First-principles data

When unstrained CsAuF6 (R-3) is measured, the highest zone-centre phonon is 640 cm⁻¹ (powder, infrared absorption). r2SCAN predicts that rhombohedral CsAuF6 (cesium hexafluoroaurate) (No. 166) (-1% (0001) biaxial strain) (remark: without LO-TO splitting) has a highest phonon wavenumber at q = 0 (without LO–TO splitting) of 629 cm^-1. r2SCAN predicts that tetragonal SrPbN2 (strontium lead nitride) (No. 122) (remark: without LO-TO splitting) has a highest phonon wavenumber at q = 0 (without LO–TO splitting) of 556 cm^-1. PBEsol predicts that rhombohedral CaBi2SnO6 (calcium bismuth tin oxide) (No. 146) (at 6 gigapascals) (remark: without LO-TO splitting) has a highest phonon wavenumber at q = 0 (without LO–TO splitting) of 633 cm^-1. EAM (force field) predicts that orthorhombic Ni5Al intermetallic (No. 65) (-4.5% uniaxial deformation along [001]) (remark: without LO-TO splitting) has a highest phonon wavenumber at q = 0 (without LO–TO splitting) of 377 cm^-1. PET-OMAD-S (machine-learned potential) gives V2Ga (I4/mmm) (remark: without LO-TO splitting) a highest phonon wavenumber at q = 0 (without LO–TO splitting) of 265 cm^-1. r2SCAN predicts that BaZrSe3 (Pm-3m) (remark: without LO-TO splitting) has a highest phonon wavenumber at q = 0 (without LO–TO splitting) of 210 cm^-1. PBEsol predicts that orthorhombic ordered In0.8Ga0.2Sb (No. 44) (-1.2% (001) biaxial strain) (remark: without LO-TO splitting) has a highest phonon wavenumber at q = 0 (without LO–TO splitting) of 205 cm^-1. HSE06 gives tetragonal AgHg2AlTe4 (silver mercury aluminum telluride) (No. 121) (at 1.5 gigapascals) (remark: without LO-TO splitting) a highest phonon wavenumber at q = 0 (without LO–TO splitting) of 313 cm^-1. PET-OMat-S (machine-learned potential) predicts that tetragonal In2SnS (indium tin sulfide) (No. 122) (+1.5% uniaxial deformation along [110]) (remark: without LO-TO splitting) has a highest phonon wavenumber at q = 0 (without LO–TO splitting) of 206 cm^-1. Experimentally, unstrained MoO3 (orthorhombic alpha, Pnma) has a highest zone-centre phonon of 996 cm⁻¹ (300 K, micro-Raman). rVV10 gives molybdenum(VI) oxide-II (No. 11) (+1.5% strain along [001], no Poisson relaxation) (remark: without LO-TO splitting) a highest phonon wavenumber at q = 0 (without LO–TO splitting) of 994 cm^-1. MEAM (force field) predicts that trigonal Pt7Ni2 intermetallic (No. 162) (at 2.5 gigapascals) (remark: without LO-TO splitting) has a highest phonon wavenumber at q = 0 (without LO–TO splitting) of 206 cm^-1. PET-OMat-S (machine-learned potential) gives tetragonal FeAlGe (iron aluminum germanide) (No. 129) (+4.5% [110]/[001] shear strain) (remark: without LO-TO splitting) a highest phonon wavenumber at q = 0 (without LO–TO splitting) of 342 cm^-1. PBEsol gives orthorhombic CaAg4P2 (calcium silver phosphide) (No. 65) (at 5 gigapascals) (remark: without LO-TO splitting) a highest phonon wavenumber at q = 0 (without LO–TO splitting) of 446 cm^-1. PBEsol gives Ca4MgSe5 (R-3m) (remark: without LO-TO splitting) a highest phonon wavenumber at q = 0 (without LO–TO splitting) of 284 cm^-1. HSE06 predicts that cubic VIr intermetallic (No. 221) (remark: without LO-TO splitting) has a highest phonon wavenumber at q = 0 (without LO–TO splitting) of 198 cm^-1. r2SCAN predicts that hexagonal LaZnSi (lanthanum zinc silicide) (No. 194) (remark: without LO-TO splitting) has a highest phonon wavenumber at q = 0 (without LO–TO splitting) of 325 cm^-1. r2SCAN predicts that L12 AuPd3 (Pm-3m) (remark: doubtful; without LO-TO splitting) has a highest phonon wavenumber at q = 0 (without LO–TO splitting) of 201 cm^-1. HSE06+D3 predicts that monoclinic As1 Au1 S2 (No. 6) (remark: without LO-TO splitting) has a highest phonon wavenumber at q = 0 (without LO–TO splitting) of 448 cm^-1. HSE06+D3(BJ) gives trigonal Ga3 Ge3 S2 Sb3 Se1 (No. 157) (+2% uniaxial deformation along [11-20]) (remark: without LO-TO splitting) a highest phonon wavenumber at q = 0 (without LO–TO splitting) of 309 cm^-1. HSE06 gives cubic As1 Au3 Se4 (No. 215) (remark: without LO-TO splitting) a highest phonon wavenumber at q = 0 (without LO–TO splitting) of 154 cm^-1. r2SCAN gives GaB3Sb2As2 (Cm) (+1% uniaxial strain along [010]) (remark: doubtful: differences from other cells or methods may come from unequal k-meshes, smearings or other settings; without LO-TO splitting) a highest phonon wavenumber at q = 0 (without LO–TO splitting) of 622 cm^-1. Measurements on AgGaS2 (I-42d) find a highest zone-centre phonon of 368.3 cm⁻¹ (E(TO) mode). LDA predicts that chalcopyrite silver thiogallate (No. 122) (remark: without LO-TO splitting) has a highest phonon wavenumber at q = 0 (without LO–TO splitting) of 362 cm^-1. HSE06 gives triclinic InBiTa2O8 (indium bismuth tantalum oxide) (No. 2) (+1.6% (001) biaxial strain) (remark: without LO-TO splitting) a highest phonon wavenumber at q = 0 (without LO–TO splitting) of 891 cm^-1. PET-OMat-S (machine-learned potential) gives NbZrAg (I4mm) (remark: without LO-TO splitting) a highest phonon wavenumber at q = 0 (without LO–TO splitting) of 189 cm^-1.